First-principles data

Formula & Symmetry & System & measured & Theory & Remark & Result \\
\hline
K$_2$SiC & Fd-3m & - & - & HSE & - & calculated E$_g$^dir 2.43 eV; calculated density 1.48 g/cm3; energy relative to competing phases 335 meV/atom \\
L21 Ru$_2$VGa & - & spin-orbit: if heavy & - & linear response in r²SCAN & - & electron-phonon mass enhancement parameter λ at the r2SCAN level, after any spin-orbit coupling correction 0.11 \\
GdMnNi$_3$Cu & R3m & - & - & r²SCAN & - & largest site-resolved magnetic moment 7.09 Bohr magnetons; magnetic polarization J 0.29 T; Fermi-level spin polarization magnitude 44 %; magnetic energy difference ΔE = E$_{other}$ − E$_{FM}$ (lowest-energy other order) -30 meV per magnetic atom \\
Zn$_4$Sb$_2$Te$_3$ (111) surface & P2$_1$2$_1$2 & - & - & r²SCAN+rVV10 & may be polar & specific surface energy 0.51 J/m2 \\
HgZnGeTe$_4$ & I-4 & - & - & HSE & - & calculated VBM–CBM gap 0.96 eV \\
LiGaNbN3 & P21 & (101) surface & - & r²SCAN & - & specific surface energy 1.06 J/m2 \\
tin(IV) sulfide & Fd-3m & - & SnS2 (CdI2 type, P-3m1): band gap = 2.21 eV (indirect, optical absorption); SnS2 (P-3m1): smallest direct gap = 2.88 eV (optical measurement), density = 4.5 g/cm³ (288 to 298 K) & HSE & - & calculated E$_g$^dir 2.27 eV; bandgap calculated with spin–orbit coupling (SOC) 2.15 eV; calculated density 4.29 g/cm3; energy relative to competing phases 10 meV/atom \\
MgSi$_2$O$_5$ & P-1 & - & - & r²SCAN & - & calculated density 2.43 g/cm3; energy relative to competing phases 45 meV/atom; energy of cohesion 6.16 eV atom⁻¹ \\
ordered Sn$_{0.5}$Ge$_{0.5}$O$_2$ (331) surface & Cmmm & - & - & r²SCAN & - & specific surface energy 1.40 J/m2 \\
PaTcGe & Pnma & - & - & GGA-PBEsol & - & net magnetic moment μ 0.00 μB/atom \\
TlSiSe$_3$ & R-3 & - & - & r²SCAN+rVV10 & - & elastic shear modulus 13 GPa; E-modulus 35 GPa \\
platinum monosulfide (121) surface & P4$_2$/m & - & - & r²SCAN & - & specific surface energy 1.07 J/m2 \\
BiZr$_2$O$_2$ (103) surface & I4/mmm & - & - & r²SCAN & - & specific surface energy 0.94 J/m2 \\
Ba3BN3 & P212121 & - & - & r²SCAN & - & calculated density 5.14 g/cm3; energy relative to competing phases 31 meV/atom; energy of cohesion 4.79 eV atom⁻¹ \\
WMo$_2$Se$_2$S$_4$ & Cmcm & - & - & HSE06+D3 & - & calculated VBM–CBM gap 1.16 eV \\
Cu2MgO4 & I41/a & - & - & r²SCAN+U & - & atomic volume 9.6 Å3/atom \\
K2P2TeO8 & P4bm & - & - & r²SCAN & - & calculated density 3.19 g/cm3; energy relative to competing phases 50 meV/atom; energy of cohesion 4.67 eV atom⁻¹ \\
GaAl$_2$P$_3$ & Amm2 & - & - & r²SCAN & - & elastic shear modulus 46 GPa; E-modulus 116 GPa \\
MgSiTeO$_6$ & P312 & - & - & HSE & - & E$_f$ -2.00 eV atom⁻¹ \\
Cs2ScReB2O9 & C2221 & - & - & r²SCAN & - & net magnetic moment μ 0.00 μB/atom \\
rhombohedral CsGeCl3 & R3m & - & CsGeCl3 (hexagonal): density = 3.15 g/cm³ (298 K) & r²SCAN+rVV10 & - & calculated density 3.37 g/cm3; energy relative to competing phases -16 meV/atom; energy of cohesion 3.35 eV atom⁻¹ \\
Na$_4$SrBi$_2$ & Fd-3m & - & - & an independent-particle absorption spectrum (r²SCAN, shifted to HSE06+D3's gap) & - & calculated absorption onset relative to the band gap 0.06 eV \\
MgAl$_2$Te$_4$ & I4/m & - & - & HSE06+D3 & - & calculated VBM–CBM gap 1.91 eV \\
SrCoAl$_4$ & Pmma & spin-orbit: if heavy & - & r²SCAN & - & line resistivity at 8 nm linewidth and 300 K (square cross-section, r2SCAN with any spin-orbit coupling correction) 29.4 μΩ-cm \\
α-lead(IV) oxide & - & - & formation enthalpy = -265.8 kJ/mol (α, 298 K) & r²SCAN+rVV10 & - & E$_f$ -1.03 eV atom⁻¹ \\
ordered Hf$_{0.5}$Ti$_{0.5}$O$_2$ & I4$_1$md & - & Hf0.5Ti0.5O2 (orthorhombic, Pbcn): optical gap = 3.42 eV (film, as deposited, indirect allowed transition, XPS Hf:Ti 0.48:0.52, optical absorption) & PBE0 & - & calculated VBM–CBM gap 4.79 eV \\
Be5Se4S & I-4m2 & - & - & r²SCAN+rVV10 & - & bulk modulus B$_0$ 85 GPa \\
CaTi$_2$SnO$_6$ & Pmc2$_1$ & - & - & r²SCAN & - & elastic shear modulus 44 GPa; E-modulus 119 GPa \\
KCuHfTeSe2 & Cmcm & - & - & r²SCAN+rVV10 & - & atomic volume 25.9 Å3/atom \\
ThNiPb & P6$_3$mc & - & - & r²SCAN & - & calculated density 11.44 g/cm3; energy relative to competing phases 49 meV/atom; energy of cohesion 4.99 eV atom⁻¹ \\
LiLaSn$_3$Te$_5$ & R3m & - & - & r²SCAN & - & elastic shear modulus 15 GPa; E-modulus 38 GPa \\
ZrFePo & F-43m & temperature: 300 & - & r²SCAN & - & r2SCAN BTE lattice thermal conductivity along c at room temperature 16.61 W/(m·K) \\